{"formula": "Bi₂Se₃", "sg": "#71", "lab value": "Bi2Se3 (tetradymite, R-3m): band gap 0.27 eV (298 K)", "xc": "revPBE+D3(BJ)", "theoretical band gap [eV]": 0.0}
{"formula": "spinel-type Li₂MoO₄", "xc": "r2SCAN meta-GGA", "remark": "doubtful", "harmonic mean of the directional hole effective masses [m_0]": 1.904}
{"formula": "ordered GaSe₀.₅S₀.₅", "sg": "#31", "lab value": "GaSe0.5S0.5 (alloy, layered hexagonal, P63/mmc): highest zone-centre phonon 340 cm⁻¹ (Raman spectroscopy)", "xc": "DFT (PBEsol)", "remark": "without LO-TO splitting", "highest Γ-point phonon frequency [1/cm]": 366}
{"formula": "LaLuSi2O7", "sg": "C2", "xc": "DFT (PBEsol)", "avg. NN distance at the La site (6 neighbors) [Å]": 2.420}
{"formula": "tetragonal BaTiO₃", "sg": "#99", "case": "biaxial ε_∥ = -1.5%, (100) plane", "xc": "DFT (PBEsol)", "ΔE vs. the undeformed cell [meV/atom]": 4.719, "mean in-plane normal stress in the tension-positive convention [GPa]": -4.154}
{"formula": "BaCaCd₄Sb₄", "sg": "#10", "xc": "PET-OMat-S (machine-learned potential)", "G_H [GPa]": 15.47, "E_VRH [GPa]": 40.63}
{"formula": "Sr2Co2O5", "sg": "P4/mmm", "case": "spins ferromagnetic", "xc": "DFT (PBEsol)", "net spin moment [Bohr magnetons per atom]": 0.6}
{"formula": "NaCrS₂", "sg": "#164", "lab value": "NaCrS2 (R-3m): volume 17.67 Å³/atom (4 K, diffraction)", "xc": "CHGNet 0.3.0 (machine-learned potential)", "average volume per atom [Å^3/atom]": 18}
{"formula": "ordered Sb₂S₁.₅Te₁.₅", "sg": "#12", "case": "biaxial ε_∥ = +2%, (001) plane", "xc": "MACE-MPA-0+D3(BJ) (machine-learned potential)", "ΔE vs. the undeformed cell [meV/atom]": 2.904, "mean in-plane normal stress in the tension-positive convention [GPa]": 0.781}
{"formula": "GeHfCSn", "sg": "#160", "xc": "DFT (PBE)", "E_f [eV atom⁻¹]": 0.4}
{"formula": "GaAl2Sb3", "sg": "Imm2", "case": "-1% uniaxial strain along [010]", "xc": "DFT (PBE)", "cell length a [Å]": 4.410, "b lattice parameter [Å]": 13.08, "unit cell dimension c [Å]": 6.245, "density [g cm⁻³]": 4.508, "avg. NN distance r_NN [Å]": 2.686, "distance from gallium to the closest atom in its first coordination shell [Å]": 2.683}
{"formula": "Ag2MnSn", "sg": "Fm-3m", "xc": "DFT (PBE)", "lowest ω_opt(Γ) (< 0 if imaginary) [1/cm]": 95.43}